CsCl-type HfRh by PBEsol => lattice constant a 3.229 Å [measured: a = 3.227 Å (experimental value quoted from Pearson's Handbook)]
D88 Ti₅Si₃ by revPBE+D3 => magnetic moment 0.00 μB/atom
uranium ruthenium silicide (URu₂Si₂) (I4/mmm, tetragonal) by r2SCAN0 => magnetic moment 0.54 μB/atom
lithium zinc germanide (Li₂ZnGe) (F4̄3m, cubic) by B3LYP => calculated least direct gap 1.07 eV
copper manganese oxide (CuMnO₂) (C2/m, monoclinic) by SCAN => lattice constant a 5.583 Å, lattice constant b 2.869 Å, lattice constant c 5.857 Å, cell angle β 103.96 degrees [measured: a = 5.592, b = 2.883, c = 5.892 Å (on the paper's own axes)]
K2AgIn3Se6 (C2/c), on the r2SCAN+rVV10 structure by G₀W₀@r2SCAN => calculated least direct gap 2.52 eV
monoclinic ZrO2 (P21/c) by optB88-vdW => bulk modulus 172 GPa [measured: bulk modulus = 187 GPa (single crystal, average of single-crystal elastic constants from Brillouin scattering)]
titanium aluminum nitride (Ti₂AlN) (P6₃/mmc, hexagonal) by SCAN => longitudinal speed of sound 8.85 km/s, transverse speed of sound 5.46 km/s, Debye temperature 762 K [measured: longitudinal speed of sound = 8700 m/s, or 8.7 km/s (211 MAX phase), transverse speed of sound = 5100 m/s (211 MAX phase), Debye temperature = 730 K (polycrystal, from elastic constants, ultrasonic pulse echo)]
orthorhombic Sb2Se3 (Pnma), on the r2SCAN+rVV10 structure by PBEsol (remark: on the structure from r²SCAN+rVV10, of the electrons alone, at long wavelengths) => refractive index 4.24, birefringence 1.19 [measured: refractive index = 4.939 (at 800 nm, crystalline state, ellipsometry)]
Ca2CuO3 (Immm) by PBE, Reuss's bound, as under hydrostatic pressure => bulk modulus 106 GPa
type-II clathrate Na₃Si₁₇ by r2SCAN+rVV10 => volume 19.8 Å³/atom
Pd₃P₂S₈ (P3̄m1, trigonal) by r2SCAN => calculated band gap 1.76 eV [measured: band gap = 2.12 eV]